Computed values

| formula | space group | case | experimental value | method | remark | result |
|---|---|---|---|---|---|---|
| SnZnO₂ | P4mm, No. 99 | - | - | HSE06@PBE | - | computed band gap 2.2 eV |
| HfVO₄ | P-4m2, No. 115 | at a pressure of 20 GPa | - | PW91 | - | computed band gap 0.0 eV |
| LuGa₂AlO₆ | R3, No. 146 | - | - | PBEsol | - | static relative permittivity 15 |
| ordered Si₀.₅Ge₀.₂₅Sn₀.₂₅ | Pmm2, No. 25 | +2% biaxial strain parallel to (001) | - | r2SCAN | - | strain energy 7.757 meV per atom; direction-averaged in-plane stress σip (positive for tension) 2.499 GPa |
| Al₂SbBi | P-4m2, No. 115 | - | - | PBE | - | V/N 32 Å³ per atom |
| beta-GeBr₄ | - | at a pressure of 3 GPa | - | rev-vdW-DF2 | doubtful | hole eff. mass (directional harmonic avg.) 0.841 m_e |
| K₂Mn₃ZrF₁₂ | R-3m, No. 166 | - | - | r2SCAN | - | largest local magnetic moment (spin contribution) 4.610 μ_B |
| bixbyite In2O3 | Ia-3 | -1% biaxial strain in the (001) plane | unstrained In2O3 (Ia-3): volume 12.94 Å³/atom (diffraction) | PBEsol | - | V/N 13 Å³ per atom |